Calculated properties

Calculations on tetragonal BIT (initial space group Fmmm, No. 69) with HSE yield a calculated smallest direct gap of 3.449 eV and an energy relative to the I4/mmm structure of 0.00 meV/atom.
With r2SCANh, we obtain for In6SbAs5 [P3m1] (-2% uniaxial strain along [0001]) (remark: doubtful: the run may have ended in a false, metastable or unconverged electronic or spin state) a calculated smallest direct gap of 0.206 eV.
With GFN1-xTB (tight binding), we obtain for HfSi5N8 [F-43m, cubic] a calculated smallest direct gap of 2.353 eV.
With HSE06@PBE, we obtain for Ge5Si3 [Pmm2, orthorhombic] (uniaxial [100] strain of -1.5%) a calculated smallest direct gap of 1.055 eV.
With DFT-LDA, we obtain for CdI2-type stannic selenide (remark: doubtful: the gap is so narrow that the bands may be crossed or inverted) a calculated smallest direct gap of 0.600 eV. Experiment gives it a smallest direct gap of 1.62 eV (optical measurement).
With GW (G₀W₀@LDA), we obtain for MgGeO3 [P4mm] (at 1 GPa) a calculated smallest direct gap of 4.621 eV. Experimentally, MgGeO3 (Pbca) at ambient pressure has an optical gap of 5.68 eV (polycrystal, 295 K, diffuse reflectance).
Calculations on CuSO3 [P21/m] with PBEsol+U+D3 yield a calculated smallest direct gap of 0.829 eV.
With HSE06@PBE, we obtain for InGaSSe [P-6m2] (+2% biaxial strain in the (0001) plane, other dimensions held) a calculated smallest direct gap of 0.951 eV.
With r²SCAN, we obtain for Tl3Br2I [P-6m2, hexagonal] (uniaxial [0001] strain of -0.5%) a calculated smallest direct gap of 2.034 eV.
Calculations on WSeTe [P-3m1, trigonal] (ε_biax = +2% in the (0001) plane) with DFT-LDA yield a calculated smallest direct gap of 1.057 eV.
With HSE06@PBE, we obtain for WMo3Se2Te6 [P3m1, trigonal] (uniaxial [0001] strain of -1.5%) a calculated smallest direct gap of 1.328 eV.
With HSE06@PBE, we obtain for Pb4Sn3Te7 [C2/m, monoclinic] (uniaxial [100] strain of +3%, laterally clamped) a calculated smallest direct gap of 0.675 eV.
With optB86b-vdW, we obtain for hafnium(IV) selenide (HfSe2) [P2_1/c, monoclinic] a calculated smallest direct gap of 0.899 eV. In experiments on HfSe2 (1T, P-3m1), the smallest direct gap is 2.02 eV (reflectivity).
With GGA-PBEsol, we obtain for AuAlHf2O6 [Pmm2, orthorhombic] (pressurized to 5 GPa) a calculated smallest direct gap of 0.801 eV.
With GGA-PBEsol, we obtain for KAlTe2 [I4/mcm] a calculated smallest direct gap of 1.711 eV.
With vdW-DF-cx, we obtain for CuBiTeCl2 [Cmcm, orthorhombic] a calculated smallest direct gap of 1.144 eV.